Calculated properties

B3N2P (Cm), -2.4% uniaxial strain along [010]
functional: MACE-MPA-0+D3(BJ) (machine-learned potential)
remark: doubtful: it relaxed to a cell whose proportions differ from the given one's by over 8%
cell volume per atom: 7.4 A^3/atom

rhombohedral GaInN2 (R-3m, rhombohedral)
functional: PBE
cell volume per atom: 11.4 A^3/atom

cubic Ba2BiO6Ta (Fm-3m, cubic), -0.5% biaxial strain in the (110) plane
functional: PET-OMat-S (machine-learned potential)
cell volume per atom: 16.3 A^3/atom

trigonal S7SeSn3Ti (P3m1, trigonal), -1.6% uniaxial strain along [1-100]
functional: PET-OMat-S+D3(BJ) (machine-learned potential)
cell volume per atom: 21.9 A^3/atom

GeSi5 (P2/m), at 2 GPa
functional: SevenNet-0 (machine-learned potential)
cell volume per atom: 20.4 A^3/atom

Ba2TiZrO6 (P4/mmm)
functional: rigid-ion Morse (force field)
cell volume per atom: 13.9 A^3/atom

alpha-germanium telluride (R3m, rhombohedral)
functional: LDA
cell volume per atom: 25.7 A^3/atom
measured: GeTe (Fm-3m): volume = 27.27 Å³/atom (diffraction)

cubic boron arsenide (F-43m, cubic)
functional: GFN1-xTB (tight binding)
cell volume per atom: 13.1 A^3/atom
measured: volume = 13.63 Å³/atom (diffraction)

orthorhombic BaHf2O6Sr (Pmm2, orthorhombic), +1% biaxial strain in the (100) plane
functional: SevenNet-l3i5+D3(BJ) (machine-learned potential)
remark: doubtful
cell volume per atom: 14.5 A^3/atom

Li2SnF6 (P-31m)
functional: PBE+D3(BJ)
cell volume per atom: 10.9 A^3/atom

HfPtS4 (P2/m)
functional: PBE+D3(BJ)
cell volume per atom: 19.7 A^3/atom

cubic Ba2O6SnZr (Fm-3m, cubic)
functional: r2SCAN
cell volume per atom: 14.5 A^3/atom

rhombohedral Cu6Pt (R-3m, rhombohedral)
functional: WC
cell volume per atom: 12.1 A^3/atom

tetragonal BaNi8P4 (I4/m, tetragonal)
functional: PBE
cell volume per atom: 13.7 A^3/atom

L12 PtFe3 (Pm-3m)
functional: PBEsol
cell volume per atom: 12.4 A^3/atom
measured: volume = 12.97 Å³/atom (diffraction)

diamond-cubic germanium (Fd-3m, cubic)
functional: PBE
cell volume per atom: 24.0 A^3/atom
measured: volume = 22.64 Å³/atom (298 K, diffraction)